DFT results

| compound | space group | case | theory | cell volume per atom [Å³/atom] | experimental value |
|---|---|---|---|---|---|
| YRhIn | P$\bar{6}$2m | - | r2SCAN meta-GGA | 21 | - |
| V$_{2}$MoO$_{8}$ | P1 | spin-unpolarized | r2SCAN+rVV10 | 13 | V2MoO8 (Cmm2): volume 13.18 Å³/atom (diffraction) |
| ScFe$_{2}$ | I4/mmm | - | r2SCAN meta-GGA | 16 | ScFe2 (Fd-3m): volume 14.53 Å³/atom (diffraction) |
| BaPa$_{2}$O$_{6}$ | R$\bar{3}$m | - | r2SCAN meta-GGA | 15 | - |
| Ba$_{2}$TeO$_{3}$ | Imm2 | - | r2SCAN+rVV10 | 20 | - |
| V$_{2}$InN | P6$_{3}$/mmc | - | r2SCAN meta-GGA | 14 | - |
| Fe$_{3}$CrO$_{6}$ | R32 | - | r2SCAN+U | 10 | - |
| RaMn$_{2}$ReO$_{6}$ | P1 | - | r2SCAN meta-GGA | 15 | - |